HfFe4Al8 (I4/mmm), at 5 GPa
functional: DFT-PBEsol
unit-cell parameter a: 8.403 Å
unit cell dimension c: 4.871 Å
theoretical density: 5.965 g/cm^3
average nearest-neighbour interatomic distance: 2.501 Å
distance from aluminum to the closest atom in its first coordination shell: 2.445 Å
longest Al bond length in the first coordination shell: 3.103 Å

FePt₃Pd₁₂ (P4/mmm, No. 123), under 10 GPa
functional: DFT-PBEsol
unit-cell parameter a: 3.815 Å
unit cell dimension c: 15.27 Å
theoretical density: 14.33 g/cm^3
average nearest-neighbour interatomic distance: 2.676 Å
distance from palladium to the closest atom in its first coordination shell: 2.640 Å
longest Pd bond length in the first coordination shell: 2.741 Å

Ag₆GeSO₈ (I4₁/amd, No. 141), under biaxial strain of -1% in the (001) plane
functional: DFT (r2SCAN)
unit-cell parameter a: 6.909 Å
unit cell dimension c: 18.53 Å
theoretical density: 6.608 g/cm^3
average nearest-neighbour interatomic distance: 1.859 Å
distance from germanium to the closest atom in its first coordination shell: 1.765 Å
longest Ge bond length in the first coordination shell: 1.765 Å
experiment: unstrained Ag6GeSO8 (I41/amd): a = 7.149, c = 18.063 Å (diffraction)

Ca4Sb2S (I-42d), -0.5% biaxial strain in the (001) plane
functional: hybrid DFT (HSE06)
unit-cell parameter a: 9.109 Å
unit cell dimension c: 9.551 Å
theoretical density: 3.654 g/cm^3
average nearest-neighbour interatomic distance: 2.963 Å
distance from sulfur to the closest atom in its first coordination shell: 2.926 Å
longest S bond length in the first coordination shell: 2.926 Å

In₃GaTe₂S₂ (F222, No. 22), under 4.5 GPa
functional: DFT (r2SCAN)
remark: doubtful: the k-mesh, or the interpolation on it, may be too coarse
unit-cell parameter a: 6.874 Å
unit-cell edge length b: 10.56 Å
unit cell dimension c: 11.03 Å
theoretical density: 6.085 g/cm^3
distance from gallium to the closest atom in its first coordination shell: 3.215 Å
longest Ga bond length in the first coordination shell: 3.437 Å

Na₃NiO₂ (P4₂/mnm, No. 136), FM spin arrangement
functional: DFT-PBEsol
unit-cell parameter a: 5.492 Å
unit cell dimension c: 6.080 Å
theoretical density: 2.891 g/cm^3
average nearest-neighbour interatomic distance: 2.052 Å

Ba3Y4O9 (R3), -1.2% biaxial strain in the (0001) plane
functional: DFT-PBEsol
unit-cell parameter a: 5.974 Å
unit cell dimension c: 25.47 Å
theoretical density: 5.768 g/cm^3
average nearest-neighbour interatomic distance: 2.281 Å
distance from yttrium to the closest atom in its first coordination shell: 2.184 Å
longest Y bond length in the first coordination shell: 2.413 Å
experiment: unstrained Ba3Y4O9 (R3): a = 6.11, c = 25.187 Å (293 K, X-ray and neutron powder diffraction)

Al2GaP2As (Immm), at 10 GPa
functional: DFT (r2SCAN)
unit-cell parameter a: 3.525 Å
unit-cell edge length b: 4.989 Å
unit cell dimension c: 10.69 Å
theoretical density: 4.602 g/cm^3
average nearest-neighbour interatomic distance: 2.450 Å
avg. NN distance at the Al site (6 neighbors): 2.500 Å